Task: estimate the rev-vdW-DF2 result for Al$_2$SeS [R3m, No. 160].
Answer: calculated band gap E$_g$ 1.30 eV

Task: estimate the hybrid DFT (HSE06) result for BaCa$_3$Se$_4$ [P4/mmm, No. 123].
Answer: calculated band gap E$_g$ 2.87 eV

Q: What does DFT (r2SCAN) give for Zr$_2$SnC MAX phase?
A: The calculated band gap E$_g$ is 0.00 eV.

Task: estimate the rVV10 result for C$_4$H$_6$As$_{10}$ [P2$_1$/c, No. 14] (at 1 GPa).
Answer: calculated band gap E$_g$ 0.16 eV

Q: What does hybrid DFT (HSE06) give for In$_2$HfZrF$_{10}$ [Cm, No. 8]?
A: The calculated band gap E$_g$ is 4.53 eV.

Task: estimate the hybrid DFT (HSE06) result for Nb$_3$C$_4$ [Immm, No. 71].
Answer: calculated band gap E$_g$ 0.00 eV

Q: What does PBEsol+DMFT give for CdCu3O4 [Pm-3n]?
A: The calculated band gap E$_g$ is 2.24 eV.

Task: estimate the hybrid DFT (HSE06) result for NiMoO$_4$ [Cmcm, No. 63] (spins up-up-down-down).
Answer: calculated band gap E$_g$ 4.28 eV
As measured, NiMoO4 (monoclinic alpha-NiMoO4, C2/m) has a band gap of 2.35 eV (powder, UV-Vis absorption).